C6H13InO3 (P1): theory against experiment

Volume: calculated: r²SCAN+rVV10 9.52 Å³/atom | expt.: 10.25 Å³/atom (100 K, diffraction)